Computed values

According to PBE+D3(BJ), ordered AlSe₀.₅S₀.₅ in P6̄m2 (+1.6% biaxial strain in the (0001) plane) has a cell volume per atom of 23.4 A^3/atom.
According to MACE-MPA-0 (machine-learned potential), Al₂Ta in P6₂22 (at 12 GPa) has a cell volume per atom of 15.5 A^3/atom.
At the MEAM (force field) level, rock-salt NbC in Fm-3m (+2.25% biaxial strain in the (001) plane) shows an energy difference ΔE with respect to the unstrained lattice of 20.01 meV atom⁻¹ and a half-trace of the in-plane stress tensor (compression negative) of 11.46 GPa.
In the lab, Pr2CuO4 (I4/mmm) shows a volume of 13.69 Å³/atom (diffraction). At the PET-OMat-S (machine-learned potential) level, praseodymium cuprate in I4/mmm shows a cell volume per atom of 14.2 A^3/atom.
At the SevenNet-l3i5 (machine-learned potential) level, ZnCdMg₂O₄ in P4/mmm shows an elastic constant C44 of 73.10 GPa, a Poisson's ratio (Hill) of 0.312, a longitudinal wave speed cL in a polycrystal of 6.754 km/s, a polycrystalline shear wave velocity of 3.533 km/s and a Debye temperature derived from elastic moduli of 528.3 K.
At the GGA-PBE level, Sc2Ga2SiO8 in C2/m shows a cell volume per atom of 11.9 A^3/atom.
At the GGA-PBE level, WVSe₄ in P6̄m2 shows a density of states N(E) averaged over approximately EF ± 0.2 eV of 0.227 states/eV per atom, a spin polarisation in the vicinity of the Fermi level of -39.39 % and a largest atomic spin magnetic moment of 1.210 Bohr magnetons.
According to optB88-vdW, ZnGe₂SnO₅ in P3m1 has a formation enthalpy of -1.30 eV/atom.
According to WC, Ti₃SrBa₂O₉ in P3m1 has a calculated energy gap of 2.37 eV.
According to r²SCAN+rVV10, Pt₃WSi₄ in Pm has a formation enthalpy of -0.51 eV/atom.
At the AM05 level, ZnCdSn₂O₄ in P4/mmm shows a lowest ω_opt(Γ) (< 0 if imaginary) of -256.8 cm⁻¹.
According to r²SCAN, Co₂Sr in Fd3̄m has a net spin moment of 0.92 Bohr magnetons per atom.
According to GGA-PBE, FeRu in Pm3̄m has a bulk modulus of 216 GPa.
Measurements on SrS (Fm-3m) find a melting point of 2226 °C (cubic). At the r²SCAN level, rock-salt SrS in Fm-3m shows a melting temperature Tm of 2638 K.
According to EAM (force field), Fe2Pt2PdNi3 in Pmm2 (-1.5% uniaxial strain along [001]) has an energy difference ΔE with respect to the unstrained lattice of 0.676 meV atom⁻¹ and a uniaxial stress (tension positive) of -1.167 GPa.
According to LDA+U, TaSbO₅ in I4mm (remark: doubtful) has a hole effective mass (harmonic mean over directions) of 1.449 m_e.
According to GGA-PBE, SnGe₃HfSiP₈ in Pm has a formation enthalpy of 0.07 eV/atom.
At the GGA-PBE level, IrPtGeSi in P21/m (-4.5% uniaxial strain along [010]) shows a density of states N(E) averaged over approximately EF ± 0.2 eV of 0.206 states/eV per atom.
At the rev-vdW-DF2 level, SbB₇N₈ in Amm2 (remark: doubtful) shows a density of states N(E) averaged over approximately EF ± 0.4 eV of 0.185 states/eV per atom.
At the PET-OMat-S (machine-learned potential) level, Al₂Ru₄NbTi in R3̄m (-0.5% biaxial strain in the (0001) plane) shows a cell volume per atom of 14.4 A^3/atom.
Experimentally, HfSiO4 (hafnon (zircon structure), I41/amd) has a formation enthalpy of -2050.6 kJ/mol, or -3.5422 eV/atom (298 K, drop solution calorimetry). At the LDA level, hafnium silicate in F4̄3m shows a formation enthalpy of -3.23 eV/atom.
At the GGA-PBE level, MoPtPb₂H₁₂ in C2/m (remark: doubtful) shows a largest atomic spin magnetic moment of 1.894 Bohr magnetons.
According to PET-OMat-S (machine-learned potential), C15 ZrMo2 in Fd-3m (+1.6% biaxial strain in the (001) plane) has an energy difference ΔE with respect to the unstrained lattice of 6.271 meV atom⁻¹ and a half-trace of the in-plane stress tensor (compression negative) of 3.354 GPa.
According to WC, TiScLa₂O₆ in Pm (on the lattice of La2LuScO6) has a density of states N(E) averaged over approximately EF ± 0.2 eV of 0.292 states/eV per atom, a spin polarisation in the vicinity of the Fermi level of 89.72 % and a largest atomic spin magnetic moment of 0.718 Bohr magnetons.
According to r²SCAN, Sn₃PbBa₂O₉ in P4/mmm (+3.6% shear strain between [100] and [001]) has a calculated minimum vertical band gap of 1.911 eV.
According to PET-OMat-S (machine-learned potential), Pt₂TaSi₃ in Pmc2₁ has a formation enthalpy of -0.59 eV/atom.
At the SevenNet-0 (machine-learned potential) level, GaInY₂O₆ in P6̄m2 (-0.5% biaxial strain in the (10-10) plane) shows an energy difference ΔE with respect to the unstrained lattice of 0.426 meV atom⁻¹ and a half-trace of the in-plane stress tensor (compression negative) of -0.995 GPa.
At the GGA-PBEsol level, Li3Te4SbO12 in P1 (remark: doubtful: it includes the strain energy of another functional's geometry) shows a formation enthalpy of -1.38 eV/atom.
According to PBE+D3(BJ), WTaS₂Se₂ in P6̄m2 has a cell volume per atom of 19.2 A^3/atom.
According to GGA-PBE, Mn₃S₂Se in I4̄m2 (-2.4% biaxial strain in the (001) plane) (remark: not the ground state) has a cell volume per atom of 23.2 A^3/atom.
According to GGA-PBEsol, ordered Ta₀.₂Nb₀.₈N in R3̄m (remark: doubtful: it includes the strain energy of another functional's geometry) has a formation enthalpy of -1.18 eV/atom.
According to GGA-PBEsol, RuAg in Cmmm has a formation enthalpy of 0.65 eV/atom.